{"formula": "Ge2Si", "sg": "C2/m, No. 12", "case": "(001) biaxial strain, ε = +1%", "xc": "AM05", "calculated energy gap [eV]": 0.33}
{"formula": "Sr2ScNbO6", "sg": "I4/m, No. 87", "case": "+3% [100] uniaxial strain, lateral dimensions fixed", "xc": "r2SCAN meta-GGA", "remark": "doubtful", "direction-averaged hole mass m_h (harmonic mean) [mₑ]": 1.975}
{"formula": "cubic zirconium oxysulfide", "case": "+2.25% (001) biaxial strain, out-of-plane dimension fixed", "xc": "GGA-PBEsol", "direction-averaged hole mass m_h (harmonic mean) [mₑ]": 0.649, "mean in-plane normal stress in the tension-positive convention [GPa]": 6.533}
{"formula": "PbZnSe2", "sg": "P3m1, No. 156", "xc": "PET-OMat-S (machine-learned potential)", "atomic volume [A^3/atom]": 31.0}
{"formula": "NaAuO", "sg": "Cmme, No. 67", "case": "using the InAuO cell parameters", "xc": "GGA-PBEsol", "calculated minimum vertical band gap [eV]": 1.722}
{"formula": "sulvanite copper tantalum telluride", "xc": "LDA+U", "calculated energy gap [eV]": 1.16}
{"formula": "NiAs-type titanium arsenide", "xc": "GGA-PBE", "atomic volume [A^3/atom]": 17.8}
{"formula": "MnP-type NiSi", "sg": "Pnma", "xc": "GGA-PBEsol", "lattice parameter a [Å]": 5.118, "lattice parameter b [Å]": 3.352, "unit cell dimension c [Å]": 5.508, "crystal density [g/cm^3]": 6.099, "mean nearest-neighbour (NN) spacing [Å]": 2.265, "expt.": "a = 5.15, b = 3.35, c = 5.6 Å (powder, X-ray diffraction, on the paper's own axes), density = 5.86 g/cm³ (B31 (MnP type))"}
{"formula": "AuAgTl6", "sg": "R-3m", "xc": "PET-OMAD-S (machine-learned potential)", "atomic volume [A^3/atom]": 25.2}
{"formula": "Au2CuSn", "sg": "C2/m", "case": "at 0.5 GPa", "xc": "PW91", "calculated energy gap [eV]": 0.00}
{"formula": "molybdenum disulphide (MoS2)", "case": "nanosheet, uniaxial strain of -1% parallel to the shortest primitive vector", "xc": "REBO (force field)", "frequency of the lowest Γ-point optical mode (negative values denote imaginary frequencies) [cm⁻¹]": 282.4}
{"formula": "tin dioxide (SnO2)", "sg": "P6_222, No. 180", "xc": "HSE06@PBE", "calculated energy gap [eV]": 3.68, "expt.": "SnO2 (P42/mnm): band gap = 3.6 eV (300 K, optical)"}
{"formula": "ordered W0.5Mo0.5N", "sg": "P-3m1, No. 164", "case": "(0001) biaxial strain, ε = +1.2%", "xc": "PBE+rVV10L", "atomic volume [A^3/atom]": 10.3}
{"formula": "hcp tantalum", "sg": "P6_3/mmc, No. 194", "xc": "PET-OMat-S (machine-learned potential)", "remark": "without LO-TO splitting", "highest phonon wavenumber at q = 0 (without LO–TO splitting) [cm⁻¹]": 182}
{"formula": "palladium (Pd)", "xc": "r2SCAN meta-GGA", "average DOS within approximately ±0.2 eV of the Fermi level [states/eV per atom]": 2.062, "Fermi velocity averaged over the Fermi surface [10⁵ m/s]": 2.925, "VRH shear modulus G [GPa]": 42.19, "aggregate Young's modulus Y (VRH) [GPa]": 117.7, "structural energy difference ΔE relative to the hcp phase [meV/atom]": -39.87, "isotropic Poisson ratio (VRH)": 0.395, "expt.": "shear modulus = 44.1 GPa (polycrystal, 293 K), Young's modulus = 124 GPa (298 K), Poisson's ratio = 0.39 (polycrystal, 295 K)"}
{"formula": "ordered PtGe0.5Si0.5", "sg": "Pmc2_1, No. 26", "case": "(001) biaxial strain, ε = +1%", "xc": "revTPSS", "calculated energy gap [eV]": 0.00}
{"formula": "Rb2Y2S3O", "sg": "Pm", "xc": "MS2", "remark": "doubtful", "conduction-band effective mass [mₑ]": 0.63}
{"formula": "GaBNSb", "sg": "R3m, No. 160", "xc": "GGA-PBEsol", "calculated energy gap [eV]": 0.00}
{"formula": "BaMnPbSb", "sg": "Imm2, No. 44", "case": "using the BaMnPbBi cell parameters", "xc": "vdW-DF-cx", "magnetic moment [μ_B/atom]": 0.01}
{"formula": "PbTiCSe", "sg": "R3m", "case": "+1.5% biaxial strain in the (0001) plane", "xc": "rev-vdW-DF2", "E_strained − E_unstrained [meV/atom]": 2.300, "mean in-plane normal stress in the tension-positive convention [GPa]": 1.026}
{"formula": "Zr2Nb3N5", "sg": "R-3m", "xc": "PET-MAD-S 1.6 (machine-learned potential)", "frequency of the lowest Γ-point optical mode (negative values denote imaginary frequencies) [cm⁻¹]": -79.97}
{"formula": "TiWRuPt", "sg": "P4mm, No. 99", "xc": "PET-OMat-S (machine-learned potential)", "bulk modulus [GPa]": 208}
{"formula": "Li2HfWO6", "sg": "R3", "case": "-1.5% uniaxial strain along [0001]", "xc": "PW91", "direction-averaged hole mass m_h (harmonic mean) [mₑ]": 2.518}
{"formula": "HfAl", "sg": "P-6m2, No. 187", "case": "using the TiAl cell parameters", "xc": "GGA-PBE", "frequency of the lowest Γ-point optical mode (negative values denote imaginary frequencies) [cm⁻¹]": 178.7}
{"formula": "Sr5Al9", "sg": "R-3m, No. 166", "case": "(0001) biaxial strain, ε = -2%", "xc": "GGA-PBE", "average DOS within approximately ±0.4 eV of the Fermi level [states/eV per atom]": 0.466, "E_strained − E_unstrained [meV/atom]": 7.061, "mean in-plane normal stress in the tension-positive convention [GPa]": -2.178}
{"formula": "ordered CdS0.5Se0.5", "sg": "R3m, No. 160", "case": "R3m configuration, 12% heteroatomic pairs", "xc": "SevenNet-l3i5 (machine-learned potential)", "formation energy [eV/atom]": -0.63}
{"formula": "CoCu", "sg": "P-6m2", "xc": "BLYP", "magnetic moment [μ_B/atom]": 0.85}
{"formula": "zirconium germanate (ZrGeO4)", "sg": "R-3m, No. 166", "xc": "r2SCAN meta-GGA", "crystal density [g/cm^3]": 2.460, "mean nearest-neighbour (NN) spacing [Å]": 1.787, "lattice parameter a [Å]": 6.034, "unit cell dimension c [Å]": 29.27, "mean distance between the zirconium site and the 4 closest atoms [Å]": 1.950}
{"formula": "ordered Ge0.7Si0.3", "sg": "R3m, No. 160", "xc": "r2SCAN meta-GGA", "calculated minimum vertical band gap [eV]": 0.874}
{"formula": "Cd3Zn3S5Se", "sg": "P3m1, No. 156", "xc": "GGA-PBEsol", "frequency of the lowest Γ-point optical mode (negative values denote imaginary frequencies) [cm⁻¹]": 27.55}
{"formula": "rutile GeO2", "sg": "P42/mnm", "case": "+3% biaxial strain in the (001) plane, other dimensions held", "xc": "HSE06@PBE", "calculated minimum vertical band gap [eV]": 2.454, "expt.": "unstrained GeO2 (rutile, P42/mnm): band gap = 4.68 eV"}
{"formula": "full-Heusler Co2MnGa", "case": "-0.75% [110] uniaxial strain", "xc": "MACE-MPA-0 (machine-learned potential)", "E_strained − E_unstrained [meV/atom]": 0.502, "axial stress under uniaxial loading (tensile positive) [GPa]": -1.802}